Simulation summary

SnSiO4 (I-4) by PBEsol → average volume per atom 17.9 Å³/atom
Cu2Al2Se3Te (C2) by HSE06 → calculated smallest direct gap 2.095 eV
ZnIn2Se4 (R3m) by vdW-DF-cx → lowest zone-centre optic mode frequency (negative when imaginary) 18.09 cm-1
CaSiAs2 (I-42d) by TPSS → me* 0.45 m0
Hf2TaW2N5 (P3m1) by HSEsol+SOC → calculated band gap Eg 0.00 eV
CrMo2Fe6Si3 (Immm) by PBEsol+DMFT → calculated band gap Eg 0.00 eV
wurtzite GaP, (11-20) in-plane biaxial strain of +3% by GFN1-xTB (tight binding) → average volume per atom 23.5 Å³/atom [expt.: unstrained GaP (F-43m): volume 20.24 Å³/atom (diffraction)]
BaCu2Al (R-3m) by PET-MAD-S 1.6 (machine-learned potential) → average volume per atom 23.1 Å³/atom
AgBiSBr2 (Cmcm) by HSE06 → calculated smallest direct gap 1.340 eV
Zr4CB3 (P2/m) by r²SCAN+SOC → average volume per atom 14.3 Å³/atom
SrTa2O6 (P4/mmm) by r²SCANh → calculated smallest direct gap 4.065 eV [expt.: SrTa2O6 (orthorhombic, Pnma): band gap 4.4 eV]
KNa2VO4 (I-42m), at 7.5 GPa by LDA+U (remark: without LO-TO splitting) → top zone-centre optical mode 858 cm-1
RbZnI3 (Cmc21) by PBEsol → heat of formation -1.13 eV/atom
MgCd3 (Pm-3m), on the lattice of MgIn3 by HSE06 → DOS near EF (about ±0.2 eV) 0.370 states/eV per atom, ⟨vF⟩ 14.12 10⁵ m/s
CsHBrI (Pm) by r2SCAN → average Cs-site bond length (6 nearest neighbors) 3.750 Å
Mo3Ni (Pm-3n) by PBEsol → heat of formation 0.02 eV/atom
ScPdCuGe2 (I-4m2), (001) biaxial strain, ε∥ = -3.6%, ε⊥ = 0 by rMS-RPBEl → DOS near EF (about ±0.2 eV) 0.337 states/eV per atom, strain energy Es 37.16 meV atom⁻¹, mean in-plane normal stress in the tension-positive convention -10.08 GPa
TiMo2Al2 (P4/mbm) by PBEsol → lowest zone-centre optic mode frequency (negative when imaginary) 39.77 cm-1, ρph(300 K) in the ab plane 86.35 μΩ·cm, c-axis electron-phonon resistivity at 300 K 52.18 μΩ·cm, λep 0.376, mean free path of electrons at 300 K 4.151 nm
Zn2ScNO2 (Cmc21), on the lattice of Zn2GaNO2 by PBE0 → lowest zone-centre optic mode frequency (negative when imaginary) 108.5 cm-1
BaNi2Cu3 (P6/mmm) by r2SCAN → average volume per atom 15.6 Å³/atom
In4N2PSb (P3m1) by r2SCAN (remark: doubtful: the k-mesh, or the interpolation on it, may be too coarse) → unit cell dimension c 13.23 Å, distance from indium to the furthest atom in its first coordination sphere 2.717 Å
V3C2Si (P63/mmc), with the lattice vectors of Ti3C2Si by vdW-DF2 → DOS near EF (about ±0.4 eV) 0.966 states/eV per atom
SrCl2 (Pnma) by DD-RSH-CAM → calculated band gap Eg 8.85 eV [expt.: SrCl2 (Fm-3m): band gap 7.5 eV (Cl K and L2)]
Mg2Sc2MoWO8 (C2/m), +1.5% uniaxial strain along [010] by HSE06 (remark: not the ground state) → lowest zone-centre optic mode frequency (negative when imaginary) -215.0 cm-1